DFT results

In experiments on unstrained Ba2LaNbO6 (C2/m), the volume is 16.10 Å³/atom (diffraction). With PET-OMAD-S+D3(BJ) (machine-learned potential), we obtain for Ba2LaNbO6 (C2/m, No. 12) (+1% (001) biaxial strain) a volume of 15.9 Å³ per atom.
With PBEsol, we obtain for Nb2CN (P3m1, No. 156) a volume of 10.7 Å³ per atom.